First-principles data

According to PBEsol, ScBiSe3 (P21/m) (remark: without LO-TO splitting) has a highest optical phonon frequency at Γ of 270 cm-1.
According to LDA, Sc2LiCuO4 (R-3m) (1 + 1 superlattice) (remark: doubtful: it includes the strain energy of another functional's geometry) has a formation energy of -2.97 eV/atom.
According to MACE-MPA-0 (machine-learned potential), Au2PdCuIn2 (C2) has a compression modulus of 90 GPa.
At the AM05 level, HfFeIrIn (F-43m) shows a calculated E_gap of 0.00 eV.
At the PET-MAD-S 1.6 (machine-learned potential) level, Li2ThBr2I4 (C2/m) (remark: without LO-TO splitting) shows a highest optical phonon frequency at Γ of 270 cm-1.
At the HISS level, ZrSe2 (P21/m) shows a calculated lowest direct bandgap of 2.015 eV. In experiments on ZrSe2 (P-3m1), the smallest direct gap is 1.61 eV.
At the PBEsol level, KScC2O6 (R-3) (remark: without LO-TO splitting) shows a highest optical phonon frequency at Γ of 1410 cm-1.
At the r2SCAN+SOC level, Fr2TlScCl6 (Fm-3m) shows a CBM effective mass of 1.41 m₀.
According to r2SCAN, CoPd2Al3 (P-3m1) has a density of electronic states g(E) within roughly 0.4 eV on either side of the Fermi level of 0.531 states/eV per atom, a G_VRH of 47.51 GPa, an E_VRH of 130.9 GPa, a highest zone-center phonon frequency of the computed cell of 326.2 cm-1, an enthalpy of mixing ΔH_mix from the Pm-3m end members PdAl and CoAl of 83.22 meV per atom and a Poisson's ratio from the Hill-averaged bulk and shear moduli of 0.377.
At the PBEsol level, Y3Al (Pm-3m) shows a density of electronic states g(E) within roughly 0.2 eV on either side of the Fermi level of 1.193 states/eV per atom, a Fermi-surface average of vF of 3.031 10⁵ m/s, an intraband plasma frequency ωp (isotropic average) of 3.743 eV and an orientationally averaged ρλ figure of merit of 12.59 10⁻¹⁶ Ω m².
According to PBEsol, stannite-type copper zinc germanium sulfide (+1.6% uniaxial strain along [001]) has a lowest zone-center optical phonon frequency (negative if imaginary) of 81.36 cm-1.
At the PBE0 level, Cd2Hg2ZnS5 (I-4m2) shows a calculated E_gap of 2.14 eV.
At the PBEsol level, Ag2SiS3 (Cmc21) shows a transverse sound velocity vt of the polycrystalline aggregate of 1.956 km s⁻¹ and a Debye temperature derived from elastic moduli of 239.9 K.
At the PBEsol level, Mo2Ru (I4/mmm) shows a lowest zone-center optical phonon frequency (negative if imaginary) of 107.5 cm-1.
According to r2SCAN0, Ag2MgSnS3Se (Cm) has a calculated lowest direct bandgap of 2.460 eV.
According to GW (G₀W₀@r2SCAN), KAsTe2 (R3m) has a calculated E_gap of 1.28 eV.
At the HSE06 level, Cd4HgSSe4 (R3m) (-0.8% biaxial strain in the (0001) plane) (remark: without LO-TO splitting) shows a highest optical phonon frequency at Γ of 276 cm-1.
At the r2SCAN level, BaCuZnGa (R3m) shows a calculated density of 5.934 g cm⁻³, an average nearest-neighbor distance ⟨dNN⟩ of 2.704 Å, a cell length a of 4.310 Å, a lattice parameter c of 17.53 Å and an avg. NN distance at the Ga site (6 neighbors) of 2.531 Å.
At the rigid-ion Morse (force field) level, Mg2ZnO3 (Immm) (remark: doubtful: it relaxed to a cell whose proportions differ from the given one's by over 8%) shows a cell volume per atom of 10.5 Å³ per atom.
At the PET-OMat-S (machine-learned potential) level, Ca10CuAg (I4/mmm) (-2.4% biaxial strain in the (110) plane) shows a lowest zone-center optical phonon frequency (negative if imaginary) of 45.79 cm-1.
According to vdW-DF, purple plague (AuAl2) (Fm-3m) has a cell volume per atom of 19.6 Å³ per atom. Measurements on it find a volume of 18.00 Å³/atom (diffraction).
At the PBEsol level, Ti4Cr (I4/m) (+1.5% biaxial strain in the (001) plane) shows a lowest zone-center optical phonon frequency (negative if imaginary) of 66.49 cm-1.
At the HSE12s level, BaGeO (R-3m) shows a cell volume per atom of 27.4 Å³ per atom.
According to LDA, KCaBiI6 (P312) has a formation energy of -1.39 eV/atom.
According to HSE06, quaternary Heusler MnCoNiSn (-1% biaxial strain in the (001) plane) (remark: without LO-TO splitting) has a highest optical phonon frequency at Γ of 235 cm-1.
According to vdW-DF3-opt1, MgHgSn2P4 (I-4) has a calculated E_gap of 0.43 eV.
At the PBEsol+SOC level, platinum(II) sulfide (P42/mmc) (-4.5% biaxial strain in the (100) plane) shows a calculated E_gap of 0.30 eV. When unstrained PtS (P42/mmc) is measured, the band gap is 0.64 eV (thermal gap).
According to PBEsol, Mg2Hg2ZnTe5 (R3m) has a cell volume per atom of 32.7 Å³ per atom.
At the PBEsol level, TaCu (Cmcm) shows a lowest zone-center optical phonon frequency (negative if imaginary) of 93.81 cm-1, an electron-phonon coupling constant λ of 0.753 and an electronic mean free path ℓ at 300 K of 3.062 nm.
At the Stillinger-Weber (force field) level, CdZnSSe (P3m1) (-2.4% biaxial strain in the (0001) plane) shows a lowest zone-center optical phonon frequency (negative if imaginary) of 40.41 cm-1.
According to vdW-DF, PbWF6 (R-3) has an elastic constant C33 of 37.87 GPa, an elastic constant C44 of 12.52 GPa, a Poisson's ratio from the Hill-averaged bulk and shear moduli of 0.389, an isotropic aggregate VP of 2.485 km s⁻¹, a transverse sound velocity vt of the polycrystalline aggregate of 1.058 km s⁻¹ and a Debye temperature derived from elastic moduli of 137.9 K.
According to r2SCAN, Mg5Se2Te3 (I-4m2) has a CBM effective mass of 0.22 m₀.